Calculated properties

* Sb2Se3 (Pnma): PET-MAD-S 1.6+D3(BJ) (machine-learned potential) volume 28 Å3/atom; vs measured: volume = 26.92 Å³/atom (diffraction)
* Mo3SSe4Te (Cm): PET-OMat-S+D3(BJ) (machine-learned potential) volume 20 Å3/atom
* Ta2NbC3 (P-3m1): DFT (PBE) volume 11 Å3/atom
* ordered Zn0.5Cd0.5SnAsP (P1): PET-OMat-S (machine-learned potential) volume 26 Å3/atom
* MnPSe3 (C2/m): rev-vdW-DF2 volume 23 Å3/atom
* ordered Cd0.5Zn0.5Sb2 (F222): PET-OMat-S (machine-learned potential) volume 31 Å3/atom
* Mg2SnZnO4 (Cmmm): SevenNet-l3i5 (machine-learned potential) volume 12 Å3/atom
* Cd2SiO4 (Pbam): SevenNet-l3i5 (machine-learned potential) volume 11 Å3/atom
* Ta3Mo2C5 (Immm): r2SCAN meta-GGA volume 11 Å3/atom
* PtSSe (P21/m): PBE+D3(BJ) volume 19 Å3/atom
* PtIrSi2 (P21/m): PW91 volume 15 Å3/atom
* ordered VWS3.5Se0.5 (Pm): PBE+D3(BJ) volume 17 Å3/atom